Simulation summary

| Crystal | Space group | Case | Functional | Remark | Result | experimental value |
|---|---|---|---|---|---|---|
| CsRb2As | Fm-3m | - | MS2 | - | theoretical lowest direct band-gap energy E_dir 1.296 eV | - |
| AuCaSrSb | F-43m | - | DFT-r2SCAN | - | theoretical lowest direct band-gap energy E_dir 0.815 eV | - |
| In2O3 | C2/m | - | LC-ωPBE | - | theoretical lowest direct band-gap energy E_dir 7.726 eV | In2O3 (Ia-3): band gap = 2.95 eV (ceramic, diffuse reflectance) |
| GeSn2Se6 | C2/m | - | DFT-HSE06 | - | theoretical lowest direct band-gap energy E_dir 0.933 eV | - |
| TlO3Cl | R3m | - | DFT-HSE06 | - | theoretical lowest direct band-gap energy E_dir 5.665 eV | - |
| cubic Hf3N4 | I-43d | - | evGW0@r2SCAN | - | theoretical lowest direct band-gap energy E_dir 1.531 eV | band gap = 1.8 eV (at an unstated temperature, by x-ray absorption and emission) |
| GaIn2P3 | P3m1 | - | DFT-PBEsol | - | theoretical lowest direct band-gap energy E_dir 0.535 eV | - |
| In3ScO6 | P-6m2 | - | DFT-HSE06 | - | theoretical lowest direct band-gap energy E_dir 3.085 eV | - |
| RbHI2 | C2/c | on the lattice of CsHI2 | DD-r2SCANH | - | theoretical lowest direct band-gap energy E_dir 6.454 eV | - |
| BeZn4SeTe4 | Imm2 | +1.5% biaxial strain in the (001) plane | WC | - | theoretical lowest direct band-gap energy E_dir 1.284 eV | - |
| ordered PbSe0.25Te0.75 | Cmmm | - | DFT-HSE06 | - | theoretical lowest direct band-gap energy E_dir 0.856 eV | - |
| Ga4AsSb3 | I-42m | - | DFT-PBEsol | doubtful: the gap is so narrow that the bands may be crossed or inverted | theoretical lowest direct band-gap energy E_dir 0.017 eV | GaAs0.25Sb0.75 (alloy, F-43m): band gap = 0.68 eV (polycrystal, 300 K, optical) |
| In5P2As2Sb | Cm | +1.6% uniaxial strain along [100] | DFT-HSE06 | - | theoretical lowest direct band-gap energy E_dir 0.349 eV | - |
| InBiO2S | P4mm | on the lattice of BiGaO2S | BEEF-vdW | - | theoretical lowest direct band-gap energy E_dir 2.997 eV | - |
| K2H2SSe | Pm | - | DFT-r2SCAN | - | theoretical lowest direct band-gap energy E_dir 3.541 eV | - |
| HgCd4S3Te2 | R3m | +6.75% shear strain between [11-20] and [1-100] | DFT-HSE06 | - | theoretical lowest direct band-gap energy E_dir 0.176 eV; E(ε) − E(0) 8.535 meV atom⁻¹; shear stress component 1.352 GPa | - |